DFT results

VSi5C6 in P3m1, No. 156 by MS-B86bl → volume 10.7 Å³/atom
ZnCaP in C2/m, No. 12, ε_[010] = +2%, uniaxial by DFT-r2SCAN → volume 21.3 Å³/atom
Sc2PdAg in Fm-3m by DFT-r2SCAN → volume 18.9 Å³/atom
InAlK2Te4 in I-42m, No. 121 by r2SCAN+D3(BJ)-ATM → volume 33.1 Å³/atom
AgCu5Si in P4/mmm, No. 123 by DFT-PBEsol → volume 13.1 Å³/atom
Al4Sb3As in R-3m by PET-OMAD-S (machine-learned potential) → volume 21.7 Å³/atom
Si3C in P-4m2, No. 115, ε_biax = +1.6% in the (001) plane by vdW-DF3-opt2 → volume 15.1 Å³/atom
WZrN in P31m, No. 157 by DFT-r2SCAN → volume 13.7 Å³/atom
Li2TlPBr6 in R-3 by PET-OMat-S (machine-learned potential) → volume 31.1 Å³/atom
PtZrGe in F-43m, No. 216 by DFT-HSE06 → volume 19.4 Å³/atom; vs experimental value: PtZrGe (Pnma): volume = 16.91 Å³/atom (295 K, diffraction)
Al4InN2As3 in I-4m2, No. 119 by PET-OMAD-S (machine-learned potential) → volume 17.7 Å³/atom
MgCs2Cl4 in I4/mmm, No. 139 by optB88-vdW → volume 31.0 Å³/atom; vs experimental value: MgCs2Cl4 (Pnma): volume = 34.72 Å³/atom (diffraction)
NaSbTe2 in C2/m, No. 12 by DFT-PBEsol (remark: doubtful: it relaxed to a cell whose proportions differ from the given one's by over 8%) → volume 30.9 Å³/atom
Pt10RhIr in I4/mmm, No. 139 by DFT-r2SCAN → volume 15.1 Å³/atom
InSc2N3 in Immm, No. 71, at 10 GPa by DFT-PBEsol → volume 11.2 Å³/atom
BaNa4P2 in R-3m, No. 166 by B3PW91 → volume 25.6 Å³/atom
Hg2Zn3S5 in R3m by DFT-PBEsol → volume 21.5 Å³/atom
Sc2PN in P4/mmm by rVV10 → volume 15.5 Å³/atom
BaAu2Bi2 in P21/m by DFT-HSE06 → volume 28.8 Å³/atom
AlInAsSb in Pmm2, No. 25, ε_[010] = +2.4%, uniaxial by DFT-r2SCAN → volume 28.9 Å³/atom
AlB4N3P2 in Cm, No. 8 by DFT (LDA) → volume 8.5 Å³/atom
MoTi5Sb2 in P-4m2, No. 115 by DFT-r2SCAN → volume 17.2 Å³/atom
SnZrCl6 in R-3 by DFT-r2SCAN → volume 28.0 Å³/atom
K2BaPtO4 in I-4m2 by DFT-r2SCAN → volume 17.3 Å³/atom